[MEAM (force field)] titanium mononitride, +0.75% uniaxial strain along [110] (remark: without LO-TO splitting): top zone-centre optical mode = 479 cm-1
[HSE06@PBE] CuAu-ordered AlGaN2 [P-4m2]: theoretical band gap = 4.4 eV
[GGA-PBEsol] silver metasilicate [Cmcm]: cell volume per atom = 14 Å³ per atom; vs experiment: Ag2SiO3 (P212121): volume = 13.35 Å³/atom (diffraction)
[r²SCAN] silver niobium oxide [Fd-3m]: cell volume per atom = 14 Å³ per atom; vs experiment: AgNbO3 (Pbcm): volume = 12.15 Å³/atom (292 K, diffraction)
[LDA] Sc2BN3 [P-3m1]: E_form = -1.2 eV atom⁻¹
[LDA] germanium monoselenide, two-dimensional (2D) nanosheet: EA = 3.6 eV
[r²SCAN] germanium monotelluride [Pnma]: theoretical band gap = 0.7 eV; vs experiment: GeTe (R3m): optical gap = 0.5 eV
[rev-vdW-DF2] Sn2SeCTe5 [P3m1], on the lattice of Ge2SeCTe5 (remark: doubtful): density of states within about 0.2 eV of the Fermi energy = 0.243 states/eV per atom